compound & space group & system & theory & remark & result & lab value \\
\hline
gamma-GaSe & R3m & sheet, 2 layers & PBE+D3(BJ) & - & IP 5.49 eV & GaSe (P-6m2): ionisation energy = 5.4 eV (ultraviolet photoemission in ultrahigh vacuum) \\
MoSi2-type AlAu2 & I4/mmm & (001) surface, 13.1 Å film & EAM (force field) & - & γ$_{surf}$ 1.40 J/m^2 & - \\
AgInSn & P3m1, no. 156 & - & PBEsol & - & average volume per atom 22.6 Å³/atom & - \\
Th$_2$Zn & I4/mcm, no. 140 & substitutional cadmium on the zinc site (Cd$_\text{Zn}$), 25% Cd & r²SCAN & - & a-axis length 7.723 Å; c 5.558 Å; mean dopant-site bond length (CN = 2) 2.779 Å; relative change in volume per atom 2.655 % & - \\
CdHg$_5$S$_6$ & P31m, no. 157 & - & Stillinger-Weber (force field) & - & average volume per atom 25.1 Å³/atom & - \\
α-PbO2-type tin dioxide & Pbcn, no. 60 & (0 0 1) facet, 7.9 Å film & PBE & - & mean nearest-neighbor separation 2.042 Å; slab thickness between the outermost nuclei 7.202 Å; shortest nearest-neighbor distance 1.996 Å & - \\
In2Ga2AlAs5 & Cm & - & SevenNet-l3i5 (machine-learned potential) & - & bulk modulus B 55 GPa & - \\
In$_3$PAs$_2$ & Imm2, no. 44 & (1 0 0) facet, 6.4 Å film & PBEsol & - & γ$_{surf}$ 0.63 J/m^2 & - \\
Td-WSe2 & Pmn21 & sheet, 2 layers & PBE+D3(BJ) & - & work function 4.95 eV & WSe2 (P63/mmc): work function = 3.95 eV (monolayer, film, UPS) \\
Cs$_2$PbO$_3$ & Cmc2$_1$, no. 36 & substitutional antimony on the lead site (Sb$_\text{Pb}$), 1 in 6 & vdW-DF2 & doubtful: it includes the strain energy of another functional's geometry & substitution energy -1.26 eV & - \\
In2AlSb3 & I-4m2 & (100) surface, 9.1 Å film & WC & - & CBM depth below vacuum 3.80 eV & - \\
Ge5Si & Cm & neutral Si-on-Ge antisite (site 3 of 5), under +1.5% of biaxial strain in the (11-20) plane ({110} on the underlying cubic axes), 24-atom cell, Ge-rich & PET-OMat-S (machine-learned potential) & - & E$_{form}$ 0.00 eV & - \\